Calculated properties

Sr2Ta2O7 (Cmcm) by G0W0 from r²SCAN → calculated excess of the least direct gap over the band gap by G0W0, before the exciton 0.02 eV
SrZn2N2 (P-3m1) by strained cells' levels (r²SCAN, without spin-orbit coupling) → electrons' deformation potential 4.5 eV
CaZrAs2 (I41/amd), spin-orbit: if heavy by r²SCAN with the coupling to phonons → Sommerfeld coefficient γ in r2SCAN, with any correction for spin-orbit coupling 1.27 mJ/(mol K²)
BaLa2MnS5 (I4/mcm) by r2SCAN → volume 24.7 Å³/atom [lab value: volume 24.40 Å³/atom (diffraction)]
Ag2GaAlTe4 (I-4) by a thermal average over PBEsol's bands (fitted to HSE06's, with spin-orbit coupling) → electrons' conductivity mass on HSE06's bands 0.135 mₑ
Ti5CN4 (R-3m) by r2SCAN → ratio of the second-greatest to the greatest of the three principal plasma energies 1, share of sunlight that a flat surface absorbs 34 %, transmittance of daylight through a film 10 nm thick 66 %, plasmonic quality −ε1/ε2 at 633 nm 1.17, reflectance at 633 nm 59 %, contrast of the reflectance between polarisations at 633 nm 9 points
La3RuIn (Cmcm) by r2SCAN → shear modulus 14 GPa, Young's modulus 39 GPa
AgIn3P2Se2 (P-4m2) by r2SCAN → density 5.19 g/cm³, energy above competing phases 6 meV/atom, cohesive energy 3.19 eV/atom
Er2PdGa3 (Cm) by r2SCAN → density 9.31 g/cm³, energy above competing phases 25 meV/atom, states at Fermi level 0.39 per eV per atom
CsCl-type MnRh by r2SCAN → density 9.45 g/cm³, energy above competing phases -90 meV/atom, states at Fermi level 0.79 per eV per atom
Na6GaNb3Si6O24 (P1) by an optimally tuned hybrid (PBE-based) → tuned share of exact exchange at short range 33.5 %, spread of the Wannier function that it's tuned on 0.90 Å²
C6H2F4 (P21/c) by vdW-DF2 → volume 11.4 Å³/atom [lab value: volume 11.81 Å³/atom (173 K, diffraction)]
MgHgTe2 (R3m), temperature: 300, mass of: Mg, mass: 200.6 by Boltzmann equation in r²SCAN, with Mg's mass set to 200.6 → mean lattice thermal conductivity at 300 K by the Boltzmann equation in r2SCAN, with one element's mass changed 1.72 W/(m K), lattice thermal conductivity in its best direction at 300 K by the Boltzmann equation in r2SCAN, with one element's mass changed 1.77 W/(m K), lattice thermal conductivity in its worst direction at 300 K by the Boltzmann equation in r2SCAN, with one element's mass changed 1.62 W/(m K), ratio of the best direction's lattice thermal conductivity to the worst's at 300 K by the Boltzmann equation in r2SCAN, with one element's mass changed 1.09, mean lattice thermal conductivity with one isotope of each element at 300 K by the Boltzmann equation in r2SCAN, with one element's mass changed 1.75 W/(m K), mean width of the phonons, as a share of their frequency, at 300 K by the Boltzmann equation in r2SCAN, with one element's mass changed 4.30 %
TbScTe (P4/nmm) by PBEsol → volume 24.2 Å³/atom
Na2ZnV2O7 (P-421m) by r²SCAN+rVV10 → density 3.20 g/cm³, energy above competing phases 19 meV/atom, cohesive energy 5.17 eV/atom
TiTa4Nb4 (I4/mmm), (110) surface plane by r2SCAN → surface energy 2.28 J/m2
Fe2Ni3 (C2/m), (11-2) surface plane by r2SCAN → work function 4.96 eV
γ-In2Se3 by MPB, on r²SCAN+rVV10 with the gap of HSE06 → least pitch of two waveguides at 1550 nm 1456 nm
Ca3Se2S (Cc), (33-1) surface by r²SCAN+rVV10 → surface energy 0.61 J/m2
CuHg2GaTe4 (I-42m), (110) surface plane by r²SCAN+rVV10 → surface energy 0.36 J/m2
BaY2Te4 (Pnma) by Boltzmann equation in r²SCAN+rVV10 → share of the lattice thermal conductivity that is tunnelling between modes at 300 K by the Boltzmann equation in r2SCAN 9.87 %, ratio of the best direction's lattice thermal conductivity to the worst's at 300 K by the Boltzmann equation in r2SCAN 2.35, lattice thermal conductivity in its worst direction at 300 K by the Boltzmann equation in r2SCAN 1.19 W/(m K), mean width of the phonons, as a share of their frequency, at 300 K by the Boltzmann equation in r2SCAN 1.31 %, mean lattice thermal conductivity at 300 K by the Boltzmann equation in r2SCAN 1.79 W/(m K)
Li2Ag (P6/mmm) by r²SCAN+rVV10, from the Fermi surface → mean plasma frequency 6.67 eV
Ti3Sn2O10 (Cmm2) by r²SCANh, of the electrons alone, at long wavelengths → birefringence 0.175, refractive index 2.278
ZnInAlO4 (Cmcm) by r2SCAN → shear modulus 70 GPa, Young's modulus 185 GPa
Ag2CdSiS4 (Pc) by r2SCAN → formation energy -0.58 eV/atom
Ag3O (P-31m) by isotropic Eliashberg theory in r²SCAN → superconducting temperature by isotropic Eliashberg theory 0.0 K
CdGeTeO6 (P312) by r2SCAN → shear modulus 60 GPa, Young's modulus 158 GPa
Cr5B3 (I4/mcm) by r2SCAN → magnetic moment 0.00 μB/atom
SiSe (Pnma), (210) surface plane by r²SCAN+rVV10 → surface energy 0.15 J/m2
Ca3Bi2O (Pbam) by r2SCAN → volume 26.9 Å³/atom
Ge2N3H (Cmc21) by r2SCAN → density 4.51 g/cm³, energy above competing phases -8 meV/atom, cohesive energy 4.29 eV/atom
ScRu4Ga3 (Im-3m) by r2SCAN → density 9.70 g/cm³, energy above competing phases 9 meV/atom, cohesive energy 5.16 eV/atom, states at Fermi level 0.78 per eV per atom